When VCdCsBr6 [C2, No. 5] is calculated with HSE06, the magnitude of the largest V magnetic moment within atomic spheres is 1.84 μ_B.

When NH5VSe2O7 [P21/m] is calculated with HSE06, the magnitude of the largest V magnetic moment within atomic spheres is 0.72 μ_B.

We ran HSE06 on IrSr3N3 [P63/m, No. 176] and found that its magnitude of the largest Ir magnetic moment within atomic spheres is 0.17 μ_B and its magnitude of the largest N magnetic moment within atomic spheres is 0.13 μ_B.

We ran HSE06 on VAsO2Br [P21/m, No. 11] and found that its magnitude of the largest V magnetic moment within atomic spheres is 2.30 μ_B.

When GaFe2Li3O6 [P-3m1, No. 164] is calculated with HSE06, the magnitude of the largest Fe magnetic moment within atomic spheres is 4.04 μ_B and the magnitude of the largest O magnetic moment within atomic spheres is 0.33 μ_B.

When WPbF5 [C2/c, No. 15] is calculated with HSE06, the magnitude of the largest W magnetic moment within atomic spheres is 1.47 μ_B.

When MnPbO3 [P2/c, No. 13] is calculated with HSE06, the magnitude of the largest Mn magnetic moment within atomic spheres is 2.83 μ_B.

We ran HSE06 on MoTlNaCl6 [P-31c, No. 163] and found that its magnitude of the largest Mo magnetic moment within atomic spheres is 1.39 μ_B.

We ran HSE06 on WTiMnO6 [P-31c, No. 163] and found that its magnitude of the largest Mn magnetic moment within atomic spheres is 4.30 μ_B.

When ScAg3F7 [Cm, No. 8] is calculated with HSE06, the magnitude of the largest Ag magnetic moment within atomic spheres is 0.30 μ_B.

When CoPbK2O4 [I-4, No. 82] is calculated with HSE06, the magnitude of the largest Co magnetic moment within atomic spheres is 2.50 μ_B.

When CoCeKF6 [P-31c, No. 163] is calculated with HSE06, the magnitude of the largest Co magnetic moment within atomic spheres is 2.66 μ_B and the magnitude of the largest Ce magnetic moment within atomic spheres is 0.94 μ_B.

When Mg2O2F5 [Cmmm, No. 65] is calculated with HSE06, the magnitude of the largest O magnetic moment within atomic spheres is 0.28 μ_B.

When TaCrLi4O6 [C2, No. 5] is calculated with HSE06, the magnitude of the largest Cr magnetic moment within atomic spheres is 2.44 μ_B.

We ran HSE06 on CrIn2F6 [P-1, No. 2] and found that its magnitude of the largest Cr magnetic moment within atomic spheres is 3.13 μ_B.

We ran HSE06 on orthorhombic FeCaO3 and found that its magnitude of the largest Fe magnetic moment within atomic spheres is 3.52 μ_B. As measured, it has an ordered moment of 3.5 μB (for Fe, the larger of two Fe moments, in a spiral model, at 15 K, by neutron diffraction, on a powder).

When ZnAg3F8 [Cm, No. 8] is calculated with HSE06, the magnitude of the largest Ag magnetic moment within atomic spheres is 0.59 μ_B and the magnitude of the largest F magnetic moment within atomic spheres is 0.13 μ_B.

We ran HSE06 on W2AlMnO8 [Pc, No. 7] and found that its magnitude of the largest Mn magnetic moment within atomic spheres is 4.07 μ_B and its magnitude of the largest W magnetic moment within atomic spheres is 0.36 μ_B.

When NpCs2O2Cl4 [I4/mmm, No. 139] is calculated with HSE06, the magnitude of the largest Np magnetic moment within atomic spheres is 0.81 μ_B.

We ran HSE06 on magnesioferrite (Fe2MgO4) and found that its magnitude of the largest Fe magnetic moment within atomic spheres is 4.07 μ_B and its magnitude of the largest O magnetic moment within atomic spheres is 0.29 μ_B. Measurements on it find an ordered moment of 3.89 μB (spinel, for Fe, Fe3+ on tetrahedral A site, 14 mol% Mg on A sites, neutron diffraction).

When URb2IBr5 [Cm, No. 8] is calculated with HSE06, the magnitude of the largest U magnetic moment within atomic spheres is 1.93 μ_B.

We ran HSE06 on MnP2O7 [P-1] and found that its magnitude of the largest Mn magnetic moment within atomic spheres is 2.59 μ_B.

We ran HSE06 on Na2HgHF6 [Pnnm, No. 58] and found that its magnitude of the largest Hg magnetic moment within atomic spheres is 0.36 μ_B and its magnitude of the largest F magnetic moment within atomic spheres is 0.17 μ_B.

We ran HSE06 on KMn2O(HPO4)(PO4) [P21/m] and found that its magnitude of the largest Mn magnetic moment within atomic spheres is 3.38 μ_B.

When BaAg2CuV2O8 [P-1] is calculated with HSE06, the magnitude of the largest Cu magnetic moment within atomic spheres is 0.77 μ_B.

We ran HSE06 on Co3Tl2F8 [C2/m, No. 12] and found that its magnitude of the largest Co magnetic moment within atomic spheres is 2.65 μ_B.

We ran HSE06 on TiKCs2F6 [Immm, No. 71] and found that its magnitude of the largest Ti magnetic moment within atomic spheres is 0.72 μ_B.

When Rb3TiCl4F2 [I4/mmm] is calculated with HSE06, the magnitude of the largest Ti magnetic moment within atomic spheres is 0.65 μ_B.

We ran HSE06 on CoCs2F6 [Fm-3m, No. 225] and found that its magnitude of the largest Co magnetic moment within atomic spheres is 0.94 μ_B.

When KCeF4 [Pnma] is calculated with HSE06, the magnitude of the largest Ce magnetic moment within atomic spheres is 0.94 μ_B.

We ran HSE06 on Mn3CrP4O16 [Pm, No. 6] and found that its magnitude of the largest Mn magnetic moment within atomic spheres is 3.29 μ_B and its magnitude of the largest Cr magnetic moment within atomic spheres is 2.41 μ_B.

When BaCo2P4O14 [P-1, No. 2] is calculated with HSE06, the magnitude of the largest Co magnetic moment within atomic spheres is 3.16 μ_B.